At the DFT-LDA level, L21 Co2FeAl (+1.5% axial strain along [111] at fixed cross-section) shows a magnetization M of 1.22 μB per atom. When unstrained Co2FeAl (Fm-3m) is measured, the saturation moment per atom is 1.35 μB (polycrystal, 4.2 K, SQUID magnetometry).

At the PET-OMAD-S (machine-learned potential) level, ordered Cd0.4Hg0.4Zn0.2Se (Cm) (biaxial ε∥ = -1.5%, (001) plane) (remark: without LO-TO splitting) shows a highest-frequency Γ mode without LO–TO splitting of 211 1/cm.

According to rMS-RPBEl, CoPdNi2 (R3m) (+1.2% biaxial strain in the (0001) plane) has a D(E) averaged from about 0.2 eV below to about 0.2 eV above EF of 1.125 states/eV per atom, an avg. Fermi velocity vF of 3.064 10⁵ m/s, an electron spin polarization in an energy window around EF of -68.88 % and a maximum local spin moment of 1.965 Bohr magnetons.

At the MS-PBEl level, MgCd2S3 (P-3m1) shows a calculated energy gap of 1.29 eV.

At the rVV10 level, InGaTe3 (Cmc2_1) shows a highest phonon frequency at q = 0 for the cell used in the calculation of 209.3 1/cm.

At the HSE level, TaRh (P4/mmm) shows a V/N of 15.5 Å³ per atom.

At the rVV10 level, Nb3TeSe8 (C2/m) shows a transverse elastic wave velocity in the polycrystal of 1.884 km s⁻¹ and a Debye temperature from elastic constants of 215.8 K.

According to GGA-PBEsol, MgTl2SiSe4 (I-42m) has a Debye temperature from elastic constants of 163.4 K.

According to r²SCAN, Sc2ZrIn (P4/mmm) (biaxial ε∥ = -2%, (001) plane) (remark: doubtful) has an energy difference ΔE with respect to the unstrained lattice of 4.422 meV per atom.

At the DFT-LDA level, HfZrTiS6 (Cm) shows a calculated energy gap of 0.37 eV.

At the SevenNet-l3i5 (machine-learned potential) level, RbCa2BO3Br2 (R32) (remark: without LO-TO splitting) shows a highest-frequency Γ mode without LO–TO splitting of 1173 1/cm.

According to r²SCAN, Li3Au3HF5 (Cm) has a me* of 1.17 mₑ.

At the MVS level, GaAl2BP4 (R3m) (biaxial ε∥ = -1.2%, (0001) plane) shows a calculated energy gap of 1.46 eV.

According to SCAN+rVV10, ZrTi2Pt3Si3 (P3m1) has a V/N of 17.2 Å³ per atom.

At the r²SCAN level, Ge2N2O (Cmc2_1) (+3% axial strain along [010] at fixed cross-section) shows an average nearest-neighbour interatomic distance of 1.786 Å, a distance from oxygen to the closest atom in its first coordination shell of 1.760 Å and a longest center-to-vertex distance in the O coordination polyhedron of 1.760 Å.

At the rMS-RPBEl level, AuPAs (P3m1) shows a V/N of 17.6 Å³ per atom.

At the r²SCAN level, Ti2NiAl9 (P-1) shows an E_form of -0.25 eV per atom.

At the HSE level, YScAl4 (F-43m) shows a ν_VRH of 0.193, a polycrystalline longitudinal elastic wave velocity vl of 7.152 km s⁻¹, a transverse elastic wave velocity in the polycrystal of 4.410 km s⁻¹ and a Debye temperature from elastic constants of 541.1 K.

According to HISS, HgMnSeTe (P3m1) (remark: not the ground state) has a magnetization M of 1.25 μB per atom.

According to HSE, Ba2CaSe3 (P-3m1) has a calculated energy gap of 2.77 eV.

According to r²SCAN, Cu2ZnSnSeTe3 (Cm) has an E_form of -0.31 eV per atom.

At the SCAN+rVV10 level, dirubidium oxide (P6_3/mmc) (remark: doubtful: it relaxed to a cell whose proportions differ from the given one's by over 8%) shows an E_form of -1.08 eV per atom. When Rb2O (antifluorite, Fm-3m) is measured, the formation enthalpy is -330 kJ/mol (298 K).

At the WC level, Ti2AuZn (I4/mmm) (on the lattice of Ti2PdZn) shows a calculated energy gap of 0.00 eV.

According to rVV10, Hf3Te2 (I4/mmm) has a D(E) averaged from about 0.2 eV below to about 0.2 eV above EF of 0.564 states/eV per atom.